DFT results

compound, symmetry, functional, volume [Å³/atom], measured
Sn₂Ba₂Sb₃, C2/m, r2SCAN+rVV10, 35.6, -
In₃Gd₅, I4/mcm, r2SCAN meta-GGA, 29.2, -
Al₂Au₇Ag₂, Imm2, r2SCAN meta-GGA, 17.3, -
MgSmCsTe₃, Cmcm, r2SCAN+rVV10, 37.9, -
Pd6AuZn2, Fmmm, r2SCAN meta-GGA, 14.8, -
SrAgSBr, R-3m, r2SCAN+rVV10, 26.9, -
Zn₃CoCa, Cmcm, r2SCAN meta-GGA, 16.9, -
LiKGeCl₄, P2₁/m, r2SCAN+rVV10, 25.1, -
Rb₂Te₅, C2/m, r2SCAN+rVV10, 38.9, -
AlZnCu, P2₁/m, r2SCAN meta-GGA, 13.4, -
Rb2MnMoN4, C2, r2SCAN meta-GGA, 17.7, -
Pd₂CuO₄, Fd3̄m, r2SCAN meta-GGA, 11.4, -
Tl₃Rb₂CsF₆, C2/m, r2SCAN meta-GGA, 22.9, -
TaV2Mo8, C2/m, r2SCAN meta-GGA, 15.4, -
SnIr₅Sc₂Si₂, P4/mbm, r2SCAN meta-GGA, 15.7, -
Rb2UPu2Se6, C2/m, r2SCAN+rVV10, 33.9, -
HgTl₂Br₄, C2/m, r2SCAN+rVV10, 32.2, -
GdSCl, P2₁/c, r2SCAN+rVV10, 25.0, -
C6H12O4, P2/c, r2SCAN+rVV10, 7.8, "volume 8.41 Å³/atom (208 K, diffraction)"
In₂LiGeBr₅, Cmc2₁, r2SCAN+rVV10, 29.4, -
Ag₃Pd₂Sr₄, C2/m, r2SCAN meta-GGA, 28.4, -
Pt₇CaSb₂P₂, I4/mmm, r2SCAN meta-GGA, 18.9, -
IrNiTi₄, P4/mmm, r2SCAN meta-GGA, 14.9, -
Cs3TaF8, P63mc, r2SCAN meta-GGA, 20.1, -
InPd₄MgSc₂, P4/mmm, r2SCAN meta-GGA, 17.1, -
Ir₆CrNb, P6̄m2, r2SCAN meta-GGA, 14.3, -
MoLiNaO₄, Cmcm, r2SCAN meta-GGA, 13.4, -
UCu5, F-43m, r2SCAN meta-GGA, 14.4, -
Y₂CeLi₃Se₆, C2/m, r2SCAN meta-GGA, 24.0, -
AlCu₄Y, Cmmm, r2SCAN meta-GGA, 15.1, -
CoPd2Se6, C2/m, r2SCAN+rVV10, 20.8, -
PdCo₈Hf₃, R3m, r2SCAN meta-GGA, 13.3, -